Computed values

Compound  Space group  System  Method  Volume [Å³/atom]  measured
TaV  #221  -  PET-OMAD-S (machine-learned potential)  15  -
HfNbN  P4/nmm  -  PET-OMat-S (machine-learned potential)  14  -
beta-Sn  I41/amd  -  GFN1-xTB (tight binding)  22  volume = 27.06 Å³/atom (298 K, diffraction)
ScAuGe  #186  (0001) biaxial strain, ε = -1%  DFT-PBE  19  unstrained ScAuGe (P63mc): volume = 18.34 Å³/atom (diffraction)
half-Heusler TiNiSn  F-43m  at 2.5 GPa  DFT-PBEsol  17  TiNiSn (F-43m) at ambient pressure: volume = 17.44 Å³/atom (diffraction)
YGaPb  #216  -  DFT-PBEsol  26  -
rutile-type RhO2  -  under 6 GPa  DFT-PBE  10  -
Al  Fm-3m  +1% biaxial strain in the (110) plane  PET-OMAD-S (machine-learned potential)  16  unstrained Al (Fm-3m): volume = 16.60 Å³/atom (diffraction)
ordered Li2Se0.5S0.5  #166  (2+2) SL  DFT-PBEsol  16  -
HfNbCSi  #123  -  DFT-r2SCAN  15  -
SnSi3  P-4m2  -  PET-OMat-S (machine-learned potential)  24  -
tetragonal ZrH2  -  -  DFT-r2SCAN  9  volume = 9.25 Å³/atom (diffraction)
Zr2Ag  I4/mmm  +1.5% biaxial strain in the (001) plane  DFT-r2SCAN  21  unstrained Zr2Ag (I4/mmm): volume = 21.08 Å³/atom (diffraction)
ordered ZnS0.5Te0.5  #160  -1% uniaxial deformation along [0001]  DFT-PBEsol  23  -
CSi2  I-4m2  -  PET-MAD-S 1.6 (machine-learned potential)  13  -
LiF  Fm-3m  -  DFT-PBEsol  8  volume = 8.17 Å³/atom (diffraction)